Calculated properties

formula, symmetry, case, functional, remark, volume per atom [Å^3/atom], experiment
monoclinic Cs4 Ir1 S4, C2/m, uniaxial strain ε = -1.5% along [100], PET-OMat-S+D3(BJ) (machine-learned potential), not the ground state, 35.1, -
rhombohedral ordered Ba0.5Ca0.5Zn, R3m, -, r2SCAN meta-GGA, -, 33.6, -
monoclinic Al2 Au2 Ba1, C2/m, external pressure of 0.5 GPa, r2SCAN meta-GGA, -, 23.2, -
orthorhombic Mo4 Nb2 W1, Fmm2, external pressure of 2 GPa, r2SCAN meta-GGA, -, 16.2, -
C6H14N2, P21/c, +0.75% biaxial strain in the (001) plane, HSE06+D3, -, 7.7, "unstrained C6H14N2 (P21/c): volume 8.56 Å³/atom (170 K, diffraction)"
skippenite (Bi2Se2Te), -, -, r2SCAN+D3(BJ), -, 30.8, volume 29.43 Å³/atom (diffraction)
cubic manganese ditelluride, Fd-3m, -, r2SCAN+rVV10, -, 27.1, MnTe2 (Pa-3): volume 27.89 Å³/atom (diffraction)
orthorhombic Cd1 Hg2 S2 Se1, Cmc2_1, -, SOGGA11, -, 29.7, -
tetragonal Ba2 Nb1 O4, I4/mmm, -, LAK, -, 16.6, -
rhombohedral Al4 As3 In3 P4, R3m, external pressure of 6 GPa, HSE06 hybrid DFT, -, 22.0, -
hexagonal Au2 Nb1, P6/mmm, -, r2SCAN meta-GGA, -, 17.2, volume 16.89 Å³/atom (diffraction)
trigonal ordered CdSe0.5Te0.5, P3m1, +2% equibiaxial strain in (11-20), bond-order (force field), -, 31.3, -